Computed values

formula  space group  case  theory  average volume per atom [Å^3/atom]  experimental value
Be4TeO7  No. 216  -1% biaxial strain in the (111) plane  PBEsol  9  unstrained Be4TeO7 (F-43m): volume = 9.06 Å³/atom (diffraction)
monoclinic Cr3Se4  -  +1% uniaxial strain along [010]  LDA  18  -
In2CTe  No. 160  -  PBEsol  24  -
AlBN2  Imm2  +1.6% uniaxial strain along [010]  PET-MAD-S 1.6+D3(BJ) (machine-learned potential)  10  -
barium yttrium tantalate  No. 225  -  MACE-MPA-0 (machine-learned potential)  16  -
AlGa3As4  No. 156  at 2 GPa  GFN1-xTB (tight binding)  23  -
NbMoRuCo  Pmmm  +1% biaxial strain in the (100) plane  PET-OMat-S (machine-learned potential)  15  -
HZO  No. 166  -  PBEsol  11  -
AlBNAs  No. 187  -1% uniaxial strain along [11-20]  PET-OMat-S+D3(BJ) (machine-learned potential)  15  -
Sn2CSi5  Cmm2  -  PBE+D3  21  -
Na2Cu2WO6  C2/m  -  PBEsol  12  -
KMn11O17  R3m  -  PBE+U  13  -
SiGe3  C2/m  -  PBEsol  22  -
silica  No. 33  +3% biaxial strain in the (001) plane  Vashishta (force field)  15  unstrained SiO2 (P3221): volume = 13.03 Å³/atom (diffraction)
Zr2PbSrO6  No. 25  -  MACE-MPA-0 (machine-learned potential)  15  -
SnSi5Ge6  No. 5  -  PET-OMAD-S (machine-learned potential)  22  -
TiSn2S3Se3  No. 156  -  MACE-MPA-0+D3(BJ) (machine-learned potential)  23  -
Sc5In2N7  C2/m  C2/m order with 38% unlike pairs  PET-OMat-S (machine-learned potential)  12  -
Si2CGe  No. 31  -0.75% biaxial strain in the (001) plane  PET-MAD-S 1.6 (machine-learned potential)  15  -
spinel MgGa2O4  Fd-3m  +4.5% biaxial strain in the (001) plane  LDA  10  -
Zr3Sr2BaO9  No. 164  -  r2SCAN  14  -
h-boron nitride  -  -  LDA  9  volume = 9.04 Å³/atom (diffraction)
zirconia  No. 137  -  r2SCAN  11  volume = 11.16 Å³/atom (diffraction)
Ni3PtGe4  No. 65  at 6 GPa  PBEsol  13  -
AlInO3  No. 8  -  LDA  11  -
CuAl  No. 166  -  r2SCAN  13  CuAl (C2/m): volume = 14.03 Å³/atom (diffraction)
Hf2SnGeO8  Immm  at 2.5 GPa  MACE-MPA-0 (machine-learned potential)  12  -
L12 PtNi3  No. 221  -  r2SCAN  12  -
wurtzite GaSb  P63mc  -  r2SCAN  29  -
LiPd2FeO4  C2/m  +3% biaxial strain in the (010) plane  PBEsol  11  -
sillimanite (Al2SiO5)  Pnma  +0.8% biaxial strain in the (100) plane  MACE-MPA-0 (machine-learned potential)  11  unstrained Al2SiO5 (Pnma): volume = 10.37 Å³/atom (diffraction)
TlAlCdTe4  No. 82  -  r2SCAN  35  -